First-principles data

DFT-PBE gives a neutral O vacancy (next to 3 Be and 1 Mg) in BeMgO2 in P3m1 (36-atom cell, from the pure elements) a defect formation energy of 6.20 eV.
DFT-PBE gives HfSnS4 in Imma, orthorhombic a Hill shear modulus of 24.21 GPa and a Young's modulus E in the Hill approximation of 60.02 GPa.
DFT-PBE gives a neutral Ru vacancy (next to 8 Al, 1 Pt and 5 Ru) in Ru2Pt2NiAl5 in P4mm (40-atom cell) a DOS near E_F (about ±0.4 eV) of 0.384 states/eV per atom.
DFT (LDA) predicts that phosphorus substituting for silicon (next to 1 C) in CSi3 in R3m, rhombohedral (1 out of 21) (remark: doubtful: it includes the strain energy of another functional's geometry) has a substitution energy E_sub of -0.20 eV.
DFT-PBEsol predicts that TiIrO4 in Cmmm, orthorhombic has a cell volume per atom of 10.5 Å³/atom.
DFT-PBE gives HfTiV2Zn12 in I4/mmm, tetragonal a DOS near E_F (about ±0.4 eV) of 0.592 states/eV per atom, a mixing energy relative to TiVZn6 and HfVZn6 in the P4/mmm structure of 3.437 meV/atom, a Hill shear modulus of 50.29 GPa, a Young's modulus E in the Hill approximation of 130.5 GPa and a frequency of the highest optical mode at Γ in the computed cell of 252.5 cm-1.
vdW-DF-cx predicts that a two-dimensional crystal of GeSSe in P21/m, monoclinic (2-layer-thick film) has an E_vac − E_F of 5.71 eV.
LAK gives a neutral sulfur-site vacancy in MgCdS2 in R-3m, rhombohedral (28 atoms per supercell, pure elements as reference) (remark: doubtful: it includes the strain energy of another functional's geometry) a defect formation energy of 2.91 eV.
DFT (LDA) gives TlVO3 in Pbcm a computed width of the largest electronic gap close to E_F of 2.740 eV and a computed highest occupied to lowest unoccupied eigenvalue gap of 2.740 eV.
In the lab, SrSi2 (I41/amd) shows a formation enthalpy of -120.9 kJ/mol (298 K, Knudsen effusion mass spectrometry and weight loss). PET-MAD-S 1.6 (machine-learned potential) predicts that α-SrSi2 has a ΔE_f of -0.42 eV/atom.
DFT (LDA) gives manganese substituting for tantalum in rocksalt TaC in Fm-3m, cubic (1 out of 16) a DOS near E_F (about ±0.4 eV) of 0.376 states/eV per atom, a spin polarization ratio near the Fermi energy of 5.65 %, a net spin magnetization integrated over the cell of 1.69 μB and a largest local spin magnetic moment μ_spin of 2.015 μB.
DFT-PBE predicts that Al3Nb3N8 in Pm, monoclinic has a harmonic average of the effective mass of holes over crystal directions of 1.514 m_e.
DFT-PBEsol predicts that a two-dimensional crystal of SiGeS2Se2 has a DOS near E_F (about ±0.4 eV) of 0.179 states/eV per atom.
DFT-PBE gives the (11-20) surface of PtCuAl4 in R-3m (4.1 Å film) a DOS near E_F (about ±0.2 eV) of 0.608 states/eV per atom.
DFT-PBEsol predicts that a thin (110)-oriented layer of SrCaPBr (about 9 Å thick, orientation given in the ordered crystal's axes, with zinc in place of the outermost calcium) has a mean nearest-neighbour (NN) spacing of 2.925 Å, a thickness between the outermost atoms of 6.353 Å and a nearest-neighbour separation between a substitutional atom and the host film of 2.928 Å.
DFT (LDA) gives a neutral indium-site vacancy in luzonite-type InGa3As4 (32 atoms per supercell, pure elements as reference) (remark: doubtful: it includes the strain energy of another functional's geometry) a defect formation energy of 3.45 eV.
DFT-PBEsol predicts that a two-dimensional crystal of Sn3GeTeS3Se4 has a mean nearest-neighbour (NN) spacing of 2.574 Å, a thickness between the outermost atoms of 3.424 Å, a lattice parameter a of 7.439 Å, a length of lattice vector b of 12.89 Å, an average distance from S to its 3 nearest neighbors of 2.564 Å and an average distance from Te to its 3 nearest neighbors of 2.840 Å.
rSCAN predicts that neutral interstitial boron in MoN in P63/mmc, hexagonal (cell size N_atoms = 32) has a DOS near E_F (about ±0.4 eV) of 0.423 states/eV per atom.
DFT-PBEsol predicts that a (110)-oriented surface of NiAg in Pm-3m, cubic (4.2-Å-thick slab) has a net spin moment of 0.24 μB per atom.
PBE0@PBE predicts that a (11-20)-oriented surface of LaYO3 in P3m1, trigonal (3.8-Å-thick slab) has a computed band gap of 5.05 eV.
In the lab, ZrO2 (P42/nmc) shows a volume of 11.13 Å³/atom (diffraction). PET-OMAD-S (machine-learned potential) gives t-ZrO2 a cell volume per atom of 11.1 Å³/atom.
DFT-PBE gives chlorine substituting for bromine in a sheet of LiO4Br (1 out of 4) an E_vac − E_CBM of 4.65 eV.
DFT (r2SCAN) predicts that a (010)-oriented surface of In2AlPAs2 in Cm, monoclinic (8.4-Å-thick slab) has a valence band maximum below the vacuum level of 5.46 eV.
DFT-PBEsol predicts that the (111) surface of fluorite-type CoSi2 in Fm-3m (12.4 Å film) (remark: doubtful: it includes the strain energy of another functional's geometry) has a surface energy of 1.69 J/m^2.